Computed values

Crystal	Symmetry	System	Functional	Volume per atom [Å^3/atom]	measured
Ga5BN6	P3m1	-	GFN1-xTB (tight binding)	12	-
V3Ni	Pm-3n	-	SevenNet-l3i5 (machine-learned potential)	13	-
stannous sulfide	Cmc2₁, orthorhombic	external pressure of 4 GPa	r2SCAN+rVV10	22	SnS (Pnma) at ambient pressure: volume 24.19 Å³/atom (diffraction)
Ru₂AgGa₄	I4/mmm, tetragonal	-	DFT (r2SCAN)	16	-
CaCdCu₄O₆	Pmm2, orthorhombic	+3% isotropic strain within the (100) plane	HSE12s	12	-
Al2In2PAs3	C2/m	+1.2% biaxial strain in the (001) plane	SOGGA	20	-
RhAl3	Pm-3m	-	DFT-LDA	14	-
hexagonal vanadium disilicide	-	-	AM05	12	volume 12.82 Å³/atom (diffraction)
AgSe₂O₅	C2/c, monoclinic	-	LDA+U	13	-
4H-zinc(II) sulfide	-	-0.8% uniaxial strain parallel to [0001]	WC	19	unstrained ZnS (4-layer polytype, P63mc): volume 19.81 Å³/atom (diffraction)
Ga₄In₂N₂Sb₃As	P1, triclinic	-	hybrid DFT (HSE06)	23	-
In₄Ga₂P₃As₃	P3m1, trigonal	external pressure of 4 GPa	OFR2	24	-
MgS	F-43m	-	PET-MAD-S 1.6 (machine-learned potential)	23	MgS (Fm-3m): volume 17.61 Å³/atom (diffraction)
La₂Fe₂Al₂C	C2/m, monoclinic	-	DFT (PBEsol)	18	-
CrCdInF₆	P312, trigonal	-	DFT (r2SCAN)	17	-
YCuOTe	P4/nmm, tetragonal	-	DFT-LDA	17	-
barium hexafluoridoplatinate(IV)	R-3m, rhombohedral	-	optPBE-vdW	15	-
CuPb2As3	Cc	-	r2SCAN+SOC	27	-
C40 tungsten silicide	-	+1.6% uniaxial strain parallel to [11-20]	DFT (PBEsol)	13	unstrained WSi2 (I4/mmm): volume 13.48 Å³/atom (diffraction)
BaCaN4	C2	-	SevenNet-l3i5 (machine-learned potential)	16	-
CdAlAsSe	R3m, rhombohedral	-	SevenNet-0+D3(BJ) (machine-learned potential)	25	-
Al₅P₄As	I-4, tetragonal	external pressure of 2 GPa	DFT-LDA	20	-
La₃Sb₂S	P-3m1, trigonal	-	DFT-LDA	30	-
Hg3ZnTe4	Pm	-	PET-OMAD-S+D3(BJ) (machine-learned potential)	32	-
KHTe	P2₁/m, monoclinic	-	vdW-DF3-opt2	29	-
Sn3ZnO4	Pm	-	DFT (r2SCAN)	20	-
BeCuInSe₃	Cm, monoclinic	-	PET-OMAD-S (machine-learned potential)	21	-
Ge3Si5	R3m	-	DFT (r2SCAN)	21	-
ZnAlBiS	R3m, rhombohedral	-	DFT (PBEsol)	25	-
B2 potassium hydride	-	+1.2% isotropic strain within the (001) plane	PBE0	20	unstrained KH (Fm-3m): volume 23.15 Å³/atom (diffraction)
Sr2K2NiO2S2	I4/mmm	-	r2SCAN+rVV10	20	-
ZrReS₂Te₂	P3m1, trigonal	-	DFT-LDA	22	-